Simulation summary

At the hybrid DFT (HSE06) level, Rb3NaAu2Sb2 (space group Pm) (on the lattice of K3NaAu2Sb2) shows a computed band gap of 1.4 eV.
According to DFT-PBEsol, Ca2Hf2ZrO8 (space group C2/m) has a computed band gap of 3.9 eV.
At the DFT (r2SCAN) level, HgPb2Sn2Te5 (space group R3m) shows a computed band gap of 0.0 eV.
According to GW (G₀W₀@r²SCAN), C2I4O2Pt2 (space group C2/c) (under an applied pressure of 4 GPa) has a computed band gap of 2.6 eV.
According to hybrid DFT (HSE06), CaSc2HfO6 (space group P-6m2) has a computed band gap of 1.1 eV.
According to DFT-PBEsol, ZrNbGa (space group I4/mmm) has a computed band gap of 0.0 eV.
At the optB86b-vdW level, InSb (space group Pmna) (+3% uniaxial strain along [001]) shows a computed band gap of 0.0 eV. Measurements on unstrained InSb (F-43m) find a band gap of 0.17 eV (298 K).
According to DFT-PBEsol, a 2D form of CdSn5O6 has a computed band gap of 1.6 eV.
According to hybrid DFT (HSE06), Cd2ZnS2Te (space group P3m1) (-0.75% uniaxial strain along [1-100]) has a computed band gap of 0.5 eV.
At the DD-r²SCANH level, Ta2Se5 (space group Pmmn) (-3% biaxial strain parallel to (001)) shows a computed band gap of 1.3 eV.
At the DFT-PBEsol level, Mg2TiVIr2Zn2 (space group P-4m2) shows a computed band gap of 0.0 eV.
At the HSE06+D3(BJ) level, 2H-TaSe2 (space group P63/mmc) (-2% strain applied along the [11-20] axis) shows a computed band gap of 0.0 eV. Measurements on unstrained TaSe2 (P63/mmc) find a band gap of 0 eV (a metal, no gap).
At the hybrid DFT (HSE06) level, MoNbV2C3 (space group R3m) shows a computed band gap of 0.0 eV.
At the hybrid DFT (HSE06) level, Co2Pt (space group Cmcm) (up-up-down-down spin configuration) shows a computed band gap of 0.0 eV.
At the PBEsol+DMFT level, Zr2VSSe5 (space group P3m1) shows a computed band gap of 0.0 eV.
According to optB88-vdW, CsCaI3 (space group Cmcm) (keeping the CsPbI3 lattice) has a computed band gap of 3.6 eV.
At the DFT (r2SCAN) level, Sr2CoZnO2Te2 (space group P3m1) shows a computed band gap of 0.3 eV.
According to hybrid DFT (HSE06), KNdO2 (space group R-3m) has a computed band gap of 0.0 eV.
According to hybrid DFT (HSE06), RbNaCuP (space group P21/m) has a computed band gap of 1.6 eV.
According to hybrid DFT (HSE06), In3Ga5As8 (space group R3m) (R3m-type order, 25% pairs of dissimilar atoms) has a computed band gap of 0.6 eV.
At the hybrid DFT (HSE06) level, Mg6TiS8 (space group Fm-3m) shows a computed band gap of 2.3 eV.
At the hybrid DFT (HSE06) level, CsLiSe (space group Cmcm) shows a computed band gap of 2.8 eV.
At the hybrid DFT (HSE06) level, Ge7S5Se2 (space group C2/m) shows a computed band gap of 0.0 eV.
At the hybrid DFT (HSE06) level, In2AlGa5P6As2 (space group Pm) shows a computed band gap of 1.7 eV.